{"compound": "NaAgS", "space_group": "Pnma", "system": "external pressure of 8 GPa", "method": "HSE06@PBE", "computed lowest direct bandgap [eV]": 1.266}
{"compound": "InAlN2", "space_group": "P3m1", "system": "+0.5% biaxial strain in the (0001) plane", "method": "HSE06@PBE", "computed lowest direct bandgap [eV]": 2.061, "observed": "Al0.5In0.5N (alloy, wurtzite, P63mc): optical gap 2.56 eV (film, sputtered on sapphire, degenerate n-type 10^20-10^21 cm-3, Burstein-Moss shifted)"}
{"compound": "MgS2", "space_group": "R-3m", "system": "started as R-3m", "method": "GW (G0W0 from PBE)", "computed lowest direct bandgap [eV]": 2.431}
{"compound": "WMoO6", "space_group": "Pm", "method": "PBE0@PBE", "computed lowest direct bandgap [eV]": 4.566}
{"compound": "MgTaNbO6", "space_group": "P42nm", "system": "+2.25% isotropic strain within the (001) plane", "method": "DFT (LDA)", "computed lowest direct bandgap [eV]": 2.382}
{"compound": "TiO2", "space_group": "Pnma", "method": "DFT (PBE)", "computed lowest direct bandgap [eV]": 3.139, "observed": "TiO2 (anatase, I41/amd): smallest direct gap 3.98 eV (experiment quoted from earlier work)"}
{"compound": "Li6LaYP4", "space_group": "P2/m", "method": "DFT (PBE)", "computed lowest direct bandgap [eV]": 0.858}
{"compound": "Ga7AlSb8", "space_group": "Pmm2", "system": "(001) plane strained biaxially by -2.4%, remaining dimensions unchanged", "method": "HSE06@PBE", "computed lowest direct bandgap [eV]": 1.074}
{"compound": "LiBiGe2O6", "space_group": "P4/mmm", "method": "hybrid DFT (HSE06)", "computed lowest direct bandgap [eV]": 3.387}
{"compound": "InAl3Sb4", "space_group": "Amm2", "system": "uniaxially strained by +2% along [001], zero transverse strain", "method": "HSE06@PBE", "computed lowest direct bandgap [eV]": 1.166}
{"compound": "MgCd2ZnS4", "space_group": "Pm", "system": "+2.4% isotropic strain within the (001) plane", "method": "DFT (LDA)", "computed lowest direct bandgap [eV]": 1.331}
{"compound": "GeSc2Se2Te2", "space_group": "Imm2", "method": "DFT (r2SCAN)", "computed lowest direct bandgap [eV]": 0.815}
{"compound": "zirconium(IV) chloride", "space_group": "P2/c", "system": "-3% [100] uniaxial strain", "method": "HSE06@PBE", "computed lowest direct bandgap [eV]": 5.260}
{"compound": "Na2HPO4", "space_group": "P21", "system": "-0.5% uniaxial strain along [010]", "method": "DFT (LDA)", "computed lowest direct bandgap [eV]": 4.908}
{"compound": "In2Ga3P5", "space_group": "R3m", "method": "DFT (LDA)", "computed lowest direct bandgap [eV]": 0.883, "observed": "Ga0.6In0.4P (alloy, F-43m): band gap 1.85 eV (approximate; 30-35 nm film made by In ion implantation of GaP(111) and annealing)"}
{"compound": "monoclinic GaAlO3", "method": "PBE0@PBE", "computed lowest direct bandgap [eV]": 6.088, "observed": "GaAlO3 (alloy, R-3c): band gap 6.45 eV (film, XPS energy-loss onset)"}